Pt2IrSi3 (P4/mmm) was studied in LAK, where its near-Fermi-level density of states (DOS, window half-width ≈ 0.2 eV) equals 0.395 states/eV per atom.
AlGa2Y2As5 (No. 160) was studied in LC-ωPBE, where its average volume per atom equals 26.0 Å³/atom.
Within PET-MAD-S 1.6 (machine-learned potential), LaFrO2 (No. 194) is found to have an average volume per atom of 22.1 Å³/atom.
MgZrSc2 (No. 47) was studied in DFT-PBEsol, where its average volume per atom equals 22.8 Å³/atom.
NbSi (No. 198) was studied in HISS, where its average volume per atom equals 15.7 Å³/atom.
GaInAu2S4 (No. 82) was studied in DFT-r2SCAN (remark: doubtful: the gap is so narrow that the bands may be crossed or inverted), where its computed E_g^dir equals 0.025 eV.
InBNAs (R3m) was studied in DFT-HSE06, where its near-Fermi-level density of states (DOS, window half-width ≈ 0.2 eV) equals 0.145 states/eV per atom.
Within DFT-r2SCAN, MoZn3O6 (No. 148) is found to have an average volume per atom of 10.9 Å³/atom.
Co3NiGeSi3 (No. 146) was studied in DFT-r2SCAN, where its calculated density equals 7.397 g/cm^3, its average distance from each atom to its closest neighbor equals 2.314 Å, its a-axis length equals 6.272 Å, its length of lattice vector c equals 7.758 Å and its average distance from the Ni site to its 13 nearest neighbors equals 2.546 Å.
Within SevenNet-l3i5 (machine-learned potential), VMn3Ge2C2 (P3m1) is found to have a softest optical mode frequency at q = 0 (negative if unstable) of 70.23 1/cm.
Within DFT-PBEsol, ScAl2N3 (I-4m2) is found to have an isotropic shear modulus μ (Hill approximation) of 69.61 GPa, an aggregate Young's modulus Y (VRH) of 184.9 GPa, an elastic modulus C11 of 329.5 GPa, an elastic modulus C12 of 57.58 GPa and an elastic modulus C13 of 148.9 GPa.
4H-Ge (P63/mmc) (-2.4% uniaxial strain along [11-20]) was studied in DFT-HSE06, where its computed E_g^dir equals 0.548 eV, its strain energy per atom equals 6.138 meV per atom and its stress along the uniaxial loading direction (positive for tension) equals -3.623 GPa.
Within DFT-r2SCAN, BiAgSrBa (No. 216) (remark: doubtful: the gap is so narrow that the bands may be inverted) is found to have a conduction-band effective mass of 0.14 m0.
AlGa2Zr6 (No. 189) was studied in r2SCAN-L, where its near-Fermi-level density of states (DOS, window half-width ≈ 0.2 eV) equals 1.185 states/eV per atom.
BiNa5F8 (No. 12) (lattice parameters set to Ag5BiF8 values) was studied in DFT-r2SCAN (remark: without LO-TO splitting), where its highest Γ-point phonon frequency equals 423 1/cm.
GaInYLa (No. 99) was studied in DFT-r2SCAN, where its electron-phonon resistivity at 300 K equals 51.7 μΩ·cm.
N4S5 (No. 4) was studied in r2SCAN+D3(BJ)-ATM, where its conduction-band effective mass equals 1.56 m0.
Within DFT-r2SCAN, rhombohedral MoB2 (remark: without LO-TO splitting) is found to have a highest Γ-point phonon frequency of 914 1/cm.
AgCoHf4 (No. 123) was studied in SevenNet-l3i5 (machine-learned potential), where its formation enthalpy equals -0.19 eV atom⁻¹.
NbMo2 (Cmcm) (at 6 GPa) was studied in SevenNet-l3i5 (machine-learned potential), where its average volume per atom equals 16.2 Å³/atom.
Sc3Tl2InTe6 (C2/m) was studied in DFT-PBEsol, where its computed band gap equals 0.00 eV.
NbTi3N4 (No. 221) was studied in GAM, where its VRH Poisson's ratio equals 0.239, its longitudinal sound speed in the polycrystalline material equals 8.930 km/s, its transverse wave speed c_T in a polycrystalline solid equals 5.227 km/s and its θ_D from elastic constants equals 800.8 K.
AlHf2N MAX phase was studied in DFT-HSE06 (remark: without LO-TO splitting), where its highest Γ-point phonon frequency equals 544 1/cm.
Within PET-MAD-S 1.6 (machine-learned potential), Pt2RhSc (No. 123) is found to have a softest optical mode frequency at q = 0 (negative if unstable) of 116.8 1/cm.
Within DFT-r2SCAN, IrLaCa (No. 107) (remark: doubtful) is found to have a near-Fermi-level density of states (DOS, window half-width ≈ 0.2 eV) of 0.627 states/eV per atom and a ⟨v_F⟩ of 2.429 10⁵ m/s.
Within r2SCAN+rVV10, MnNaSb (No. 129) (-1.5% strain along [100], no Poisson relaxation) is found to have a net magnetic moment μ of 0.00 Bohr magnetons per atom.
Within SevenNet-l3i5+D3(BJ) (machine-learned potential), ZrCl4 (No. 121) (under an applied pressure of 8 GPa) is found to have an average volume per atom of 22.7 Å³/atom. Experimentally, ZrCl4 (P2/c) at ambient pressure has a volume of 27.82 Å³/atom (diffraction).
VLi3S2Se2 (No. 35) was studied in DD-RSH-CAM, where its computed band gap equals 4.38 eV.
PdTa (No. 129) was studied in r2SCAN+SOC, where its average volume per atom equals 16.4 Å³/atom.
Sc2AsSe (No. 194) was studied in DFT-PBEsol (remark: without LO-TO splitting), where its highest Γ-point phonon frequency equals 285 1/cm.
CuIr2Nb (No. 123) was studied in SevenNet-0 (machine-learned potential), where its softest optical mode frequency at q = 0 (negative if unstable) equals 55.05 1/cm.
Within r2SCAN+D4, AuSr2O2Br (No. 166) is found to have a mean clamped-ion dielectric constant of 3.661, a long-wavelength refractive index n_∞ averaged over polarisation directions of 1.913 and an optical birefringence (extraordinary minus ordinary) of 0.003.